DFT results

Formula  Space group  System  Method  Remark  Result  expt.
Ag$_5$Cu intermetallic  Pmmm  -  r2SCAN+SOC  -  mean density of states in a window of roughly ±0.2 eV centred on E$_F$ 0.258 states/eV per atom  -
titanium sesquisulfide (Ti$_2$S$_3$)  R-3m  -  optB86b-vdW  -  atomic volume 17.5 Å³/atom  -
zirconium tantalum nitride (ZrTa$_2$N)  P4/nmm  -  r2SCAN meta-GGA  -  phonon resistivity ρ$_{ph}$ perpendicular to c at T = 300 K 29.16 μΩ·cm; e-ph resistivity at 300 K (I ∥ c) 44.95 μΩ·cm; λ$_{ep}$ 0.567; electron mean free path at 300 K 3.645 nm  -
SnGeSi  C2/m  -  HSE06 hybrid DFT  doubtful: it includes the strain energy of another functional's geometry  formation energy per atom 0.08 eV atom⁻¹  -
HgSbO2I  P21/m  -  DFT (PBEsol)  doubtful  mean distance d$_{avg}$ of the 4 nearest atoms from the Hg site 2.453 angstrom  -
tetragonal InGaAl₂N₄  I-42m  under biaxial strain of +1.2% in the (001) plane  PET-OMat-S (machine-learned potential)  without LO-TO splitting  ω$_{max}$(Γ) 636 cm-1  -
titanium niobium silicide (TiNb$_2$Si$_2$)  P4/mbm  -  HSE06 hybrid DFT  -  mean density of states in a window of roughly ±0.4 eV centred on E$_F$ 0.247 states/eV per atom; G$_{Hill}$ 139.6 GPa; VRH Young's modulus 339.7 GPa; elastic stiffness c11 386.0 GPa; elastic stiffness c12 105.6 GPa; elastic stiffness c13 118.4 GPa  -
Ca$_2$Mg$_3$Au intermetallic  R-3m  -  DFT (PBEsol)  doubtful  mean density of states in a window of roughly ±0.2 eV centred on E$_F$ 0.680 states/eV per atom  -
CoGa$_2$ intermetallic  P4/mmm  -1% biaxial strain in the (110) plane  HSE06 hybrid DFT  -  mean density of states in a window of roughly ±0.2 eV centred on E$_F$ 0.398 states/eV per atom; mean Fermi velocity ⟨v$_F$⟩ 7.008 10⁵ m/s  -
BeIn$_2$SiN$_4$  I-42m  -  SevenNet-0 (machine-learned potential)  -  elastic stiffness c44 90.62 GPa; ν (Hill average) 0.298; longitudinal wave velocity of the polycrystalline aggregate 6.594 km s⁻¹; transverse wave speed c$_T$ in a polycrystalline solid 3.537 km s⁻¹; Debye temperature Θ$_D$ from the average sound velocity 513.2 K  -
magnesium zinc antimonide (MgZn$_2$Sb$_2$)  P-3m1  -  HSE06 hybrid DFT  doubtful: it includes the strain energy of another functional's geometry  formation energy per atom -0.21 eV atom⁻¹  -
rock-salt magnesium selenide  Fm-3m  -1% uniaxial strain along [111]  DFT-LDA  -  atomic volume 20.0 Å³/atom  -
beryllium cadmium telluride (BeCd$_5$Te$_6$)  R3  -  GLLB-SC  -  hole effective mass (harmonic mean over directions) 0.289 m₀  -
Ag$_2$Cu$_3$ intermetallic  C2/m  -  EAM (force field)  without LO-TO splitting  ω$_{max}$(Γ) 194 cm-1  -
calcium mercury fluoride (CaHgF$_4$)  P4/mmm  1 + 1 superlattice  GLLB-SC  doubtful  hole effective mass (harmonic mean over directions) 1.051 m₀  -
CsNa$_2$Bi intermetallic  R-3m  -  SCAN0  -  calculated energy band gap 1.07 eV  -
MgB$_2$SiO$_6$  R-3  -  MACE-MPA-0 (machine-learned potential)  -  atomic volume 8.5 Å³/atom  -
W$_3$Fe$_5$ intermetallic  P4/mmm  at 4.5 GPa  r2SCAN meta-GGA  -  magnetic moment per atom 1.29 μB per atom  -
HfZr$_3$C$_2$N$_2$  Cmmm  -  r2SCAN+SOC  -  formation energy per atom -1.57 eV atom⁻¹  -
LaAgAu$_2$ intermetallic  I4/mmm  on the lattice of LaRhAu2  mBEEF  -  mean density of states in a window of roughly ±0.2 eV centred on E$_F$ 0.629 states/eV per atom; mean Fermi velocity ⟨v$_F$⟩ 4.908 10⁵ m/s  -
BaSr2Al2MoO9  P-3m1  -  PET-MAD-S 1.6+D3(BJ) (machine-learned potential)  -  G$_{Hill}$ 102.0 GPa; VRH Young's modulus 254.1 GPa; elastic stiffness c11 339.0 GPa; elastic stiffness c12 96.33 GPa; elastic stiffness c13 66.95 GPa; elastic stiffness c33 358.2 GPa  -
CuAu-type copper gallium disulfide  -  -  DFT-LDA  without LO-TO splitting  ω$_{max}$(Γ) 353 cm-1  CuGaS2 (chalcopyrite, I-42d): highest zone-centre phonon = 372 cm⁻¹ (Raman spectroscopy)
titanium gallium sulfide (Ti$_2$GaS)  R3m  -  HSE06 hybrid DFT  -  calculated energy band gap 0.00 eV  -
PtCu$_3$ intermetallic  R-3m  -  r2SCAN meta-GGA  -  atomic volume 12.7 Å³/atom  -